How well do first-principles methods describe Li2AuIn (F-43m)?

Volume. Calculations give 16.77 Å³/atom with r2SCAN+rVV10, 16.94 Å³/atom with AM05, 16.04 Å³/atom with LDA, 17.49 Å³/atom with PBE, 16.58 Å³/atom with revTPSS, 17.04 Å³/atom with HISS, 17.08 Å³/atom with HSE06, 16.64 Å³/atom with PBEsol, 16.99 Å³/atom with r²SCAN and 16.65 Å³/atom with PET-OMAD-S (machine-learned potential). In the lab it is 16.90 Å³/atom (diffraction).

Lattice constant a. Calculations give 6.433 Å with PBEsol and 6.479 Å with r²SCAN. Experiment gives 6.466 Å (diffraction).